wurtzite ZnS (space group P63mc), +1% biaxial strain in the (10-10) plane | PBEsol+D3 | volume 19.3 Å³/atom; vs expt.: unstrained ZnS (P63mc): volume = 19.81 Å³/atom (diffraction)
B4 MgS | DFT-HSE06 | volume 22.7 Å³/atom; vs expt.: MgS (Fm-3m): volume = 17.61 Å³/atom (diffraction)
ordered Ge0.75Si0.25 (space group R-3m) | DFT (LDA) | theoretical smallest direct gap 0.371 eV
Hf4IrAu (space group P4/mmm) | r2SCAN+SOC | density of states within about 0.4 eV of the Fermi level 0.532 states/eV per atom
AlBN2 (space group P-4m2) | DFT-r2SCAN | lattice constant a 2.801 Å | lattice constant c 4.112 Å | density 3.386 g/cm³ | mean distance to the nearest neighbour 1.695 Å | shortest distance from Al to its first shell of neighbours 1.835 Å | longest distance from Al to its first shell of neighbours 1.835 Å
LaPdZnSi2 (space group I-4m2), constrained to the LaPdZnGe2 lattice | DFT-PBEsol (remark: without LO-TO splitting) | top optical phonon 343 cm-1
WMo2STe3Se2 (space group Cm), -1.5% biaxial strain parallel to (001) | r2SCAN+rVV10 | volume 22.8 Å³/atom
Co4PtAl5 (space group P4/mmm), [110]–[001] shear strain: +3.38% | DFT-PBEsol | density of states within about 0.2 eV of the Fermi level 0.346 states/eV per atom | energy relative to the unstrained cell 5.319 meV/atom | shear stress 4.259 GPa
YCdNS (space group R-3m) | rVV10 | mean electron mass 0.18 m_e
Mg2SiO4 (space group P-3m1), +3.6% uniaxial strain along [11-20] | vdW-DF2 | volume 11.2 Å³/atom; vs expt.: unstrained Mg2SiO4 (Pnma): volume = 10.37 Å³/atom (diffraction)
LiVF6 (space group C2/m), -2.4% axial strain in the [001] direction | DFT-r2SCAN | lattice constant a 8.870 Å | lattice constant b 5.387 Å | lattice constant c 5.036 Å | density 2.879 g/cm³ | mean distance to the nearest neighbour 1.805 Å | shortest distance from V to its first shell of neighbours 1.778 Å
Ti2VSi2 (space group P4/mbm), +1% uniaxial strain along [110] | MS2 | theoretical band gap 0.00 eV
PdGeS4 (space group P2/m), at 2 gigapascals | r2SCAN+rVV10 | longest distance from Pd to its first shell of neighbours 2.377 Å | change in volume -5.058 %
SrCoO6I (space group P312) | rMGGAC | mean electron mass 3.26 m_e
CsGaAsH (space group P3m1) | DFT-PBEsol | volume 23.8 Å³/atom
Ti3Ta6Mo2W (space group Immm) | EAM (force field) | volume 17.2 Å³/atom
SrRuNiSi2 (space group I-4m2) | DFT-PBEsol (remark: without LO-TO splitting) | top optical phonon 401 cm-1
MgScAlO4 (space group Imma) | DFT (LDA) | theoretical smallest direct gap 4.129 eV
Ba2AuBi (space group Fm-3m) | DFT-PBEsol | shear modulus (Hill average) 16.65 GPa | Young's modulus (Hill average) 43.10 GPa | elastic constant C11 63.21 GPa | elastic constant C12 20.88 GPa | elastic constant C44 14.17 GPa
InCrO2 (space group R-3m), (11-20) plane strained biaxially by +1.5%, remaining dimensions unchanged | DFT-HSE06 | net moment 0.75 μB/atom
BaSrPt (space group I4mm), constrained to the BaSrCu lattice | WC (remark: doubtful) | mean Fermi velocity 2.848 10⁵ m/s
Au2SiS3 (space group Cmc21) | DFT-PBEsol | bulk modulus 15 GPa
Ca6ZrSe8 (space group Fm-3m), +2.4% biaxial strain in the (111) plane | DFT-PBEsol | theoretical smallest direct gap 1.443 eV
YScRuAg (space group P4mm) | DFT-PBEsol | lowest optical phonon at the zone centre (negative if imaginary) 96.53 cm⁻¹ | resistivity from phonons at 300 K (in the basal plane) 19.13 μΩ cm | resistivity from phonons at 300 K (along c) 10.06 μΩ cm | electron-phonon coupling constant λ 0.274 | electrons' mean free path at 300 K 8.984 nm
TiRu2Al3 (space group P4/mmm) | DFT-r2SCAN | resistivity from phonons at 300 K (in the basal plane) 19.95 μΩ cm | resistivity from phonons at 300 K (along c) 41.83 μΩ cm | electron-phonon coupling constant λ 0.405 | electrons' mean free path at 300 K 5.340 nm
ordered In0.2Al0.8N (space group I-4) | DFT-r2SCAN | energy of formation -1.28 eV/atom
BaCd3Te4 (space group Cmmm) | DFT-PBEsol | density of states within about 0.2 eV of the Fermi level 0.532 states/eV per atom
ordered Cd0.5Zn0.5Te (space group R3m) | B3PW91 | theoretical smallest direct gap 1.917 eV
Ca6ZrS8 (space group Fm-3m) | DFT-PBEsol (remark: without LO-TO splitting) | top optical phonon 299 cm-1
SrLaO4 (space group Cm) | DFT-r2SCAN | lowest optical phonon at the zone centre (negative if imaginary) 98.36 cm⁻¹
TlSbF6 (space group R-3m), [1-100]–[11-20] shear strain: +1.5% | WC | theoretical band gap 4.40 eV
Mg2CdZnSeS3 (space group Cm) | vdW-DF-C09 (remark: doubtful) | hole mass (harmonic mean over directions) 0.547 m_e